DFT results

[Boltzmann equation in the hybrid HSE06] Mg2InN in P6_3/mmc: relative coherence contribution to the lattice thermal conductivity at 300 K (BTE, HSE06) = 1.02 %, HSE06 average phonon linewidth-to-frequency ratio at 300 K = 3.6 %
[Boltzmann equation in the hybrid HSE06] Ca2Ta2O7 in Fd-3m: relative coherence contribution to the lattice thermal conductivity at 300 K (BTE, HSE06) = 22.00 %, κ_L,max/κ_L,min at 300 K (HSE06, BTE) = 1.00, HSE06 Boltzmann-transport lattice thermal conductivity κ_l along the poorest-conducting direction at 300 K = 3.02 W/m-K, HSE06 average phonon linewidth-to-frequency ratio at 300 K = 3.8 %, average lattice thermal conductivity at 300 K (HSE06) = 3.02 W/m-K
[Boltzmann equation in the hybrid HSE06] CuZn3InS5 in P1: relative coherence contribution to the lattice thermal conductivity at 300 K (BTE, HSE06) = 1.94 %, κ_L,max/κ_L,min at 300 K (HSE06, BTE) = 1.18, HSE06 Boltzmann-transport lattice thermal conductivity κ_l along the poorest-conducting direction at 300 K = 10.70 W/m-K, average fractional linewidth Γ/ω at T = 300 K from the HSE06 phonon BTE = 2.34 %, average lattice thermal conductivity at 300 K from the Boltzmann transport equation (HSE06) = 11.51 W/m-K, HSE06 mean lattice thermal conductivity κ_lat at 300 K including boundary scattering in 20 nm grains = 1.73 W/m-K
[Boltzmann equation in the hybrid HSE06] orthorhombic ZnGeN2 in Pna21: relative coherence contribution to the lattice thermal conductivity at 300 K (BTE, HSE06) = 0.34 %, κ_L,max/κ_L,min at 300 K (HSE06, BTE) = 1.08, HSE06 Boltzmann-transport lattice thermal conductivity κ_l along the poorest-conducting direction at 300 K = 62.87 W/m-K, average fractional linewidth Γ/ω at T = 300 K from the HSE06 phonon BTE = 0.71 %, average lattice thermal conductivity at 300 K (HSE06) = 64.8 W/m-K
[Boltzmann equation in the hybrid HSE06] GaAlN2 in P3m1: relative coherence contribution to the lattice thermal conductivity at 300 K (BTE, HSE06) = 0.03 %, κ_L,max/κ_L,min at 300 K (HSE06, BTE) = 1.55, HSE06 Boltzmann-transport lattice thermal conductivity κ_l along the poorest-conducting direction at 300 K = 138.58 W/m-K, average fractional linewidth Γ/ω at T = 300 K from the HSE06 phonon BTE = 0.30 %, average lattice thermal conductivity at 300 K (HSE06) = 189.63 W/m-K
[Boltzmann equation in the hybrid HSE06] EuGd2S4 in I-42d: relative coherence contribution to the lattice thermal conductivity at 300 K (BTE, HSE06) = 14.46 %, average fractional linewidth Γ/ω at T = 300 K from the HSE06 phonon BTE = 2.91 %
[Boltzmann equation in the hybrid HSE06] Pr2CuFeO6 in P2_1/c: relative coherence contribution to the lattice thermal conductivity at 300 K (BTE, HSE06) = 8.99 %, HSE06 average phonon linewidth-to-frequency ratio at 300 K = 2.5 %
[Boltzmann equation in the hybrid HSE06] Eu3Si6O9N4 in P3: relative coherence contribution to the lattice thermal conductivity at 300 K (BTE, HSE06) = 19.98 %, HSE06 average phonon linewidth-to-frequency ratio at 300 K = 2.9 %
[Boltzmann equation in the hybrid HSE06] K2HgSnSe4 in I-42m: relative coherence contribution to the lattice thermal conductivity at 300 K (BTE, HSE06) = 17.72 %, κ_L,max/κ_L,min at 300 K (HSE06, BTE) = 3.36, HSE06 Boltzmann-transport lattice thermal conductivity κ_l along the poorest-conducting direction at 300 K = 0.37 W/m-K, average fractional linewidth Γ/ω at T = 300 K from the HSE06 phonon BTE = 7.14 %, average lattice thermal conductivity at 300 K (HSE06) = 0.70 W/m-K
[Boltzmann equation in the hybrid HSE06] bixbyite Sc2O3: relative coherence contribution to the lattice thermal conductivity at 300 K (BTE, HSE06) = 8.69 %, κ_L,max/κ_L,min at 300 K (HSE06, BTE) = 1.00, HSE06 Boltzmann-transport lattice thermal conductivity κ_l along the poorest-conducting direction at 300 K = 14.25 W/m-K, average fractional linewidth Γ/ω at T = 300 K from the HSE06 phonon BTE = 1.21 %, average lattice thermal conductivity at 300 K (HSE06) = 14.3 W/m-K; vs lab value: thermal conductivity = 18 W/(m K) (295 K)
[Boltzmann equation in the hybrid HSE06] YGaN2 in Pmc2_1: relative coherence contribution to the lattice thermal conductivity at 300 K (BTE, HSE06) = 1.00 %, κ_L,max/κ_L,min at 300 K (HSE06, BTE) = 1.72, HSE06 Boltzmann-transport lattice thermal conductivity κ_l along the poorest-conducting direction at 300 K = 12.06 W/m-K, average fractional linewidth Γ/ω at T = 300 K from the HSE06 phonon BTE = 1.40 %, average lattice thermal conductivity at 300 K (HSE06) = 17.4 W/m-K
[Boltzmann equation in the hybrid HSE06] Mg2MnWO6 in R3: relative coherence contribution to the lattice thermal conductivity at 300 K (BTE, HSE06) = 6.84 %, average fractional linewidth Γ/ω at T = 300 K from the HSE06 phonon BTE = 2.36 %
[Boltzmann equation in the hybrid HSE06] Cu3V2O8 in P-1: relative coherence contribution to the lattice thermal conductivity at 300 K (BTE, HSE06) = 4.55 %, HSE06 average phonon linewidth-to-frequency ratio at 300 K = 1.9 %
[Boltzmann equation in the hybrid HSE06] chalcopyrite BeSiAs2: relative coherence contribution to the lattice thermal conductivity at 300 K (BTE, HSE06) = 0.37 %, κ_L,max/κ_L,min at 300 K (HSE06, BTE) = 1.02, HSE06 Boltzmann-transport lattice thermal conductivity κ_l along the poorest-conducting direction at 300 K = 137.01 W/m-K, average fractional linewidth Γ/ω at T = 300 K from the HSE06 phonon BTE = 0.19 %, average lattice thermal conductivity at 300 K from the Boltzmann transport equation (HSE06) = 137.99 W/m-K, HSE06 mean lattice thermal conductivity κ_lat at 300 K including boundary scattering in 20 nm grains = 9.24 W/m-K
[Boltzmann equation in the hybrid HSE06] CuIn2Se3I in Cm: relative coherence contribution to the lattice thermal conductivity at 300 K (BTE, HSE06) = 2.96 %, κ_L,max/κ_L,min at 300 K (HSE06, BTE) = 2.21, HSE06 Boltzmann-transport lattice thermal conductivity κ_l along the poorest-conducting direction at 300 K = 1.63 W/m-K, average fractional linewidth Γ/ω at T = 300 K from the HSE06 phonon BTE = 2.92 %, average lattice thermal conductivity at 300 K (HSE06) = 2.45 W/m-K
[Boltzmann equation in the hybrid HSE06] wurtzite-derived orthorhombic ZnSnN2 in Pna2_1: relative coherence contribution to the lattice thermal conductivity at 300 K (BTE, HSE06) = 0.57 %, κ_L,max/κ_L,min at 300 K (HSE06, BTE) = 1.08, HSE06 Boltzmann-transport lattice thermal conductivity κ_l along the poorest-conducting direction at 300 K = 44.15 W/m-K, average fractional linewidth Γ/ω at T = 300 K from the HSE06 phonon BTE = 0.43 %, average lattice thermal conductivity at 300 K from the Boltzmann transport equation (HSE06) = 45.81 W/m-K, HSE06 mean lattice thermal conductivity κ_lat at 300 K including boundary scattering in 20 nm grains = 7.46 W/m-K
[Boltzmann equation in the hybrid HSE06] Ag2CdZn3Ga2S8 in P1: relative coherence contribution to the lattice thermal conductivity at 300 K (BTE, HSE06) = 3.20 %, κ_L,max/κ_L,min at 300 K (HSE06, BTE) = 1.09, HSE06 Boltzmann-transport lattice thermal conductivity κ_l along the poorest-conducting direction at 300 K = 3.72 W/m-K, average fractional linewidth Γ/ω at T = 300 K from the HSE06 phonon BTE = 2.06 %, average lattice thermal conductivity at 300 K (HSE06) = 3.9 W/m-K
[Boltzmann equation in the hybrid HSE06] RaCu2O2 in I41/amd: relative coherence contribution to the lattice thermal conductivity at 300 K (BTE, HSE06) = 9.55 %, κ_L,max/κ_L,min at 300 K (HSE06, BTE) = 1.81, smallest principal value of the lattice thermal conductivity tensor at 300 K (HSE06) = 1.96 W/m-K, average fractional linewidth Γ/ω at T = 300 K from the HSE06 phonon BTE = 3.72 %, average lattice thermal conductivity at 300 K from the Boltzmann transport equation (HSE06) = 3.02 W/m-K
[Boltzmann equation in the hybrid HSE06] MgVO3 in Cmcm: relative coherence contribution to the lattice thermal conductivity at 300 K (BTE, HSE06) = 2.14 %, average fractional linewidth Γ/ω at T = 300 K from the HSE06 phonon BTE = 1.51 %
[Boltzmann equation in the hybrid HSE06] K2HgO2 in I4/mmm: relative coherence contribution to the lattice thermal conductivity at 300 K (BTE, HSE06) = 5.92 %, κ_L,max/κ_L,min at 300 K (HSE06, BTE) = 1.54, HSE06 Boltzmann-transport lattice thermal conductivity κ_l along the poorest-conducting direction at 300 K = 2.06 W/m-K, average fractional linewidth Γ/ω at T = 300 K from the HSE06 phonon BTE = 6.18 %, average lattice thermal conductivity at 300 K (HSE06) = 2.43 W/m-K
[Boltzmann equation in the hybrid HSE06] Co4ZnGa11 in P2/m: relative coherence contribution to the lattice thermal conductivity at 300 K (BTE, HSE06) = 11.66 %, average fractional linewidth Γ/ω at T = 300 K from the HSE06 phonon BTE = 2.25 %
[Boltzmann equation in the hybrid HSE06] PtSnTe in P2_13: relative coherence contribution to the lattice thermal conductivity at 300 K (BTE, HSE06) = 0.76 %, κ_L,max/κ_L,min at 300 K (HSE06, BTE) = 1.00, HSE06 Boltzmann-transport lattice thermal conductivity κ_l along the poorest-conducting direction at 300 K = 11.82 W/m-K, average fractional linewidth Γ/ω at T = 300 K from the HSE06 phonon BTE = 0.32 %, average lattice thermal conductivity at 300 K (HSE06) = 11.82 W/m-K
[Boltzmann equation in the hybrid HSE06] MgB2O4 in C2/c: relative coherence contribution to the lattice thermal conductivity at 300 K (BTE, HSE06) = 2.64 %, κ_L,max/κ_L,min at 300 K (HSE06, BTE) = 2.52, HSE06 Boltzmann-transport lattice thermal conductivity κ_l along the poorest-conducting direction at 300 K = 11.32 W/m-K, average fractional linewidth Γ/ω at T = 300 K from the HSE06 phonon BTE = 0.95 %, average lattice thermal conductivity at 300 K (HSE06) = 19.3 W/m-K
[Boltzmann equation in the hybrid HSE06] CsNdNb2O7 in Pmc21: relative coherence contribution to the lattice thermal conductivity at 300 K (BTE, HSE06) = 16.62 %, κ_L,max/κ_L,min at 300 K (HSE06, BTE) = 3.92, HSE06 Boltzmann-transport lattice thermal conductivity κ_l along the poorest-conducting direction at 300 K = 0.83 W/m-K, average fractional linewidth Γ/ω at T = 300 K from the HSE06 phonon BTE = 3.09 %, average lattice thermal conductivity at 300 K (HSE06) = 2.35 W/m-K